Crystal & Space group & System & Theory & V/N [Å³/atom] & expt. \\
\hline
ordered Mg$_{0.8}$Zn$_{0.2}$O & R$\bar{3}$m & under 12 GPa pressure & rigid-ion Morse (force field) & 8.9 & - \\
W2MoS4Se2 & P-6m2 & - & HSE06+D3(BJ) & 18.0 & - \\
rhombohedral ZnIn2S4 & R3m & +1.5% biaxial strain in the (0001) plane & PET-OMAD-S+D3(BJ) (machine-learned potential) & 22.0 & unstrained ZnIn2S4 (R3m): volume 22.65 Å³/atom (diffraction) \\
delta′-Ti$_{2}$N & - & -1% (001) biaxial strain & r²SCAN & 12.4 & unstrained Ti2N (I41/amd): volume 12.58 Å³/atom (diffraction) \\
strontium magnesium titanium nitride SrMgTi$_{2}$N$_{4}$ & P4mm & - & GGA-PBEsol & 13.3 & - \\
MgZn5 & P-6m2 & - & mBEEF & 15.8 & - \\
ordered In$_{1.5}$Al$_{0.5}$S$_{3}$ & Cm & under 6 GPa pressure & PET-OMat-S+D3(BJ) (machine-learned potential) & 19.9 & - \\
Lu-Cu-In compound LuCu$_{4}$In & F$\bar{4}$3m & +3.6% (001) biaxial strain & HISS & 16.0 & - \\
barium magnesium silicide BaMg$_{2}$Si$_{2}$ & I4/mmm & - & GGA-PBEsol & 23.2 & volume 23.98 Å³/atom (diffraction) \\
BeCd3S4 & I-42m & - & r²SCAN & 22.1 & - \\
BiIn2SbTe6 & Pm & -3% biaxial strain in the (001) plane & rVV10 & 33.0 & - \\
Hf-Ir-Au compound Hf$_{4}$IrAu & P4/mmm & +3% strain applied along the [001] axis & r²SCAN & 19.7 & - \\
ordered Hf$_{0.5}$Zr$_{0.5}$Rh$_{2}$ & F$\bar{4}$3m & - & GGA-PBEsol & 16.0 & - \\
cesium gold chloride Cs$_{2}$AuCl & R3m & - & HSE & 47.1 & - \\
yttrium lutetium boride Y$_{3}$LuB$_{4}$ & Cm & - & HSE & 18.0 & - \\
In$_{3}$BN$_{2}$P$_{2}$ & P$\bar{4}$m2 & - & GGA-PBEsol & 16.6 & - \\